NbZrO4 (P-4m2, No. 115), point defect Si_Nb, under -2.4% of biaxial strain in the (001) plane, 1 in 4 by PBEsol (remark: doubtful) => DOS within ~0.4 eV of EF 0.446 states/eV per atom
ZrSnTe4 (P2/m, No. 10), two-dimensional (2D) nanosheet, 1 layer by RPBE => computed band-gap energy 0.00 eV
InGaN2 (P3m1, No. 156), (11-20) face, 5.0 Å film by HSE06@PBE => computed band-gap energy 1.62 eV; vs lab value: In0.5Ga0.5N (alloy, wurtzite, P63mc): band gap 1.75 eV (film, 295 K, optical absorption)
KNaTaNbO6 (Pmmm) by r²SCAN (remark: doubtful: the cell and its end members may not have kept one structure) => excess enthalpy over a mechanical mixture of P4/mmm K2TaNbO6 and P4/mmm Na2TaNbO6 1.247 meV/atom
wurtzite aluminum nitride (P6_3mc, No. 186), point defect P_N, 1 in 18 by PBE => energy of substitution 3.95 eV
Ga4P3N (Cm, No. 8), point defect C_P (site 2 of 3), 8.33% C by PBE => computed energy of the lowest unoccupied state relative to the highest occupied state 0.000 eV
zinc blende aluminum arsenide (F-43m, No. 216), (110) face, 10.1 Å film by HSE06@PBE => E_vac − E_VBM 5.75 eV; vs lab value: AlAs (F-43m): ionisation energy 6 eV
3C-silicon carbide (F-43m, No. 216) by PBEsol => theoretical density 3.203 g/cc, average nearest-neighbor distance 1.890 Å, average distance between Si and its 4 nearest neighbours 1.890 Å, average distance between C and its 4 nearest neighbours 1.890 Å; vs lab value: density 3.21 g/cm³ (β (3C), 293 K)
rock-salt InN (Fm-3m), (001) surface, 14.1 Å film by MACE-MPA-0 (machine-learned potential) => surface energy σ 0.72 J m⁻²
Ba2SnO4 (I4/mmm), Ga substituting for Sn, 1 in 5 by PBE => length of lattice vector a 4.207 Å, c 13.40 Å, mean distance between the dopant and its 6 nearest neighbours 2.057 Å, ΔV/V (per-atom volumes) -1.081 %
rock salt lanthanum monoselenide (Fm-3m, No. 225), (110) face, 8.5 Å film by r²SCAN => average nearest-neighbor distance 2.986 Å, distance between the top and bottom atomic planes of the slab 6.595 Å, minimum nearest-neighbour distance 2.920 Å
monoclinic lithium zirconate (C2/c, No. 15), (010) face, 4.5 Å film by HSE06@PBE => EA 2.24 eV
TiSi2O6 (C2), P substituting for O (site 3 of 3), 1 in 24 by LDA => net magnetic moment of the simulation cell (spin only) 1 μ_B, largest local spin magnetic moment μ_spin 0.868 μ_B
germanium diselenide (GeSe2) (I-42d, No. 122), (110) face, 15.0 Å film by LDA => E_vac − E_VBM 6.31 eV
BiSbTe3 (P2/m, No. 10), two-dimensional (2D) nanosheet, 2 layers by PBE+D3(BJ) => average electron effective mass 0.09 m0
AuGaAl, slab cut parallel to the (110) plane, about 11 Å thick, with Mg for the outermost Al by WC => workfunction 4.21 eV